First-principles data

Hf3 S1 Se3 Te2 [Cm, #8], biaxial ε∥ = +0.8%, (100) plane by HSE06+D3(BJ) => calculated lowest direct bandgap 0.815 eV
Lu2ScAlO6 [C2/m] by N12 => effective mass of electrons 0.63 m_0
Br6 Ni1 Sr1 [R-3, #148] by PBE0-1/3 => calculated lowest direct bandgap 2.701 eV
Nb2RuCu3 [P63/mmc] by PET-OMat-S (machine-learned potential) => bulk modulus K 183 GPa
B1 Cu1 Ti1 [P-3m1, #164], biaxial ε∥ = +1.5%, (0001) plane by PET-MAD-S 1.6 (machine-learned potential) => mean atomic volume 11.8 Å³/atom
chalcopyrite CdSiAs2 [I-42d] by PBEsol => calculated band gap 0.60 eV [experiment: band gap 1.6 eV]
V2CoGa [Ama2] by PBEsol => calculated band gap 0.00 eV
In1 Sn3 Y12 [P4/mmm, #123] by SevenNet-0 (machine-learned potential) => Hill-averaged shear modulus GH 11.11 GPa, Hill-averaged Young's modulus 31.08 GPa, elastic tensor component C11 64.49 GPa, elastic tensor component C12 49.30 GPa, elastic tensor component C13 45.40 GPa, elastic tensor component C33 54.35 GPa
Hf3B2N [P-3m1] by HSE06 => mean density of states in a window of roughly ±0.2 eV centred on EF 0.223 states/eV per atom
Cd1 O2 Pb4 S12 Sr4 Zn1 [P-4, #81] by HSE12s => lowest ω_opt(Γ) (< 0 if imaginary) 38.87 cm⁻¹
Co1 Ge2 Ni1 Si2 [R3m, #160], biaxial ε∥ = +1%, (0001) plane by r2SCAN => calculated band gap 0.00 eV
B4 Co1 Fe1 Ni6 [Amm2, #38] by PBEsol => magnetic moment 0.20 μ_B/atom
Ga1 O5 Sr1 Ta1 [C2/c, #15] by PBEsol => lowest ω_opt(Γ) (< 0 if imaginary) 63.91 cm⁻¹
C4 Si1 Ta1 Ti2 [P3m1, #156], biaxial ε∥ = -1.5%, (10-10) plane by HSE06 => calculated band gap 0.00 eV
C12H10N2Te2 [P1, #1] by r²SCAN+D3(BJ) => d_max from C to its first coordination shell 1.498 angstrom
C2H8ZnN2O4Te2 [P21/c, #14], external pressure of 8 GPa by HSE06 => calculated band gap 2.89 eV